## K-Hg compound K<sub>2</sub>Hg<sub>7</sub> (P-3m1)
PBEsol results
enthalpy of formation: -0.23 eV/atom

## calcium zirconium antimonide (CaZrSb<sub>2</sub>) (R-3m), (11-20) slab, t<sub>film</sub> = 4.2 Å
PBE results
surface energy σ: 0.65 J/m^2

## silver oxide (Ag<sub>2</sub>O) (Cmme), Mg<sub>Ag</sub> (site 1 of 2), biaxial ε<sub>∥</sub> = +1.6% on (110), doping level 1/16
PBEsol results
energy of substitution: -2.85 eV

## vanadium tin sulfide (VSn<sub>2</sub>S<sub>6</sub>) (C2/m)
PBE+D3(BJ) results
average interlayer distance d: 5.545 Å

## Cu (Fm-3m), (110) slab, t<sub>film</sub> = 3.8 Å
PBE+D3(BJ) results
remark: doubtful: it includes the strain energy of another functional's geometry
surface energy σ: 2.38 J/m^2
experimental value: Cu (Fm-3m): mean surface energy 1.65 J/m²

## hafnium zirconium nitride (HfZr<sub>7</sub>N<sub>8</sub>) (C2/m), V<sub>Zr</sub><sup>0</sup> (site 4 of 4), pure-element reservoirs, 32-atom supercell
r²SCAN results
remark: doubtful
ΔE<sub>f</sub>: 2.29 eV

## potassium lithium silver selenide (KLiAg<sub>6</sub>Se<sub>4</sub>) (Cm)
PBE+D3 results
calculated band gap E<sub>g</sub>: 0.00 eV

## ZrC, (001) film, about 9 Å thick, with Hf for the outermost Zr
PBEsol results
electronic DOS in a window of about ±0.2 eV centered on the Fermi energy: 0.160 states/eV per atom

## Ca4P2O (I4/mmm), (100) surface, 11.1 Å film
HSE06 results
valence band maximum below the vacuum level: 3.18 eV

## O<sub>4</sub>SiSn (Cmmm), (010) slab, t<sub>film</sub> = 12.7 Å
PBE results
valence band maximum below the vacuum level: 7.21 eV

## cobalt nickel cadmium germanide (CoNiCdGe) (P4mm), (110) slab, t<sub>film</sub> = 6.0 Å
PBEsol results
average nearest-neighbour interatomic distance: 2.444 Å
film thickness (nucleus to nucleus): 4.388 Å
shortest interatomic distance: 2.271 Å

## platinum antimonide (PtSb<sub>2</sub>) (P-3m1), (10-10) slab, t<sub>film</sub> = 3.5 Å
PBE results
average nearest-neighbour interatomic distance: 2.621 Å
film thickness (nucleus to nucleus): 1.584 Å
shortest interatomic distance: 2.621 Å

## Al<sub>2</sub>AsP (R3m), (11-20) slab, t<sub>film</sub> = 7.9 Å
PBE+D3 results
electron affinity χ: 4.25 eV

## manganese bismuth telluride (MnBi<sub>2</sub>Te<sub>4</sub>) (R-3m), free-standing 2D crystal, 2L
vdW-DF-C09 results
calculated band gap E<sub>g</sub>: 0.54 eV
experimental value: MnBi2Te4 (R-3m): band gap 0.06 eV (film, 2 layers, 7 eV laser ARPES)

## gallium aluminum arsenide (Ga<sub>2</sub>AlAs<sub>3</sub>) (P2<sub>1</sub>), Ga<sub>Al</sub><sup>0</sup>, simulation box of 24 atoms
r²SCAN results
calculated widest gap in the density of states around E<sub>F</sub>: 1.212 eV
calculated energy gap between occupied and unoccupied states: 1.212 eV

## aluminum arsenide (AlAs), (110)-oriented slab, ca. 14 Å thick
PBE results
calculated direct gap E<sub>g</sub>,dir: 1.417 eV

## 2H-AlN, (10-10) slab, t<sub>film</sub> = 10.8 Å
r²SCAN results
surface energy σ: 2.41 J/m^2

## hafnium zirconium nitride (HfZr<sub>2</sub>N<sub>3</sub>) (C2/m), (010) slab, t<sub>film</sub> = 14.4 Å
optB88-vdW results
WF: 3.49 eV

## lanthanum iridium silicide (LaIr<sub>2</sub>Si<sub>2</sub>) (I4/mmm), (100) slab, t<sub>film</sub> = 6.2 Å
vdW-DF-cx results
remark: doubtful: it includes the strain energy of another functional's geometry
surface energy σ: 2.27 J/m^2

## 3C-GaP, V<sub>Ga</sub><sup>0</sup>, 32-atom host supercell, P-rich regime
r²SCAN+D3(BJ) results
remark: doubtful: it includes the strain energy of another functional's geometry
ΔE<sub>f</sub>: 3.89 eV

## Ta-W compound TaW<sub>5</sub> (P2/m), (100) slab, t<sub>film</sub> = 8.2 Å
LDA results
electronic DOS in a window of about ±0.2 eV centered on the Fermi energy: 0.836 states/eV per atom

## CHf<sub>4</sub>N (Cmmm), (100) slab, t<sub>film</sub> = 7.6 Å
PBEsol results
WF: 3.19 eV

## MgZnF4 (I41md)
PBEsol results
theoretical density: 4.064 g cm⁻³
average nearest-neighbour interatomic distance: 2.000 Å
a: 6.610 Å
lattice constant c: 6.197 Å
average distance from Zn to its 6 nearest neighbors: 2.037 Å
average distance from Mg to its 6 nearest neighbors: 1.997 Å

## TaAl12 (Im-3), (001) surface, 3.8 Å film
PBE results
surface energy σ: 1.16 J/m^2

## barium magnesium silicide (BaMgSi) (P4/nmm)
PET-OMAD-S (machine-learned potential) results
enthalpy of formation: -0.41 eV/atom

## FeNiB2 (Amm2), (010) surface, 5.8 Å film
PBE results
surface energy σ: 2.85 J/m^2

## HfS<sub>4</sub>Si<sub>4</sub>Zr<sub>3</sub> (I4mm), Se<sub>S</sub> (next to 5 Zr), on 1 of 8 sublattice sites
r²SCAN results
a: 5.030 Å
lattice constant c: 16.28 Å
average bond length at the dopant site (5 nearest neighbors): 2.751 Å
relative variation of the volume per atom: 1.161 %

## barium strontium titanium oxide (BaSrTi<sub>2</sub>O<sub>6</sub>) (R3m)
WC results
calculated band gap E<sub>g</sub>: 2.30 eV
experimental value: Ba0.5Sr0.5TiO3 (alloy, Pm-3m): optical gap 3.05 eV (film, spin-coated at 5500 rpm on Si(100), annealed 850 C, reflectance Tauc plot)

## C<sub>2</sub>Hf<sub>3</sub>N<sub>2</sub>Zr<sub>3</sub> (P1), S<sub>N</sub> (next to 4 Hf and 2 Zr), on 1 of 6 sublattice sites
AM05 results
electronic DOS in a window of about ±0.4 eV centered on the Fermi energy: 0.486 states/eV per atom

## hafnium palladium silicide (HfPdSi) (Pnma), (010) slab, t<sub>film</sub> = 7.7 Å
r²SCAN results
remark: doubtful: it includes the strain energy of another functional's geometry
surface energy σ: 2.45 J/m^2

## zinc-blende CdTe
r²SCAN results
K<sub>0</sub>: 40 GPa
experimental value: bulk modulus 42.5 GPa (zincblende, ultrasonic)

## GeSeSnTe (R3m), (11-20) slab, t<sub>film</sub> = 4.2 Å
PET-MAD-S 1.6 (machine-learned potential) results
surface energy σ: 0.22 J/m^2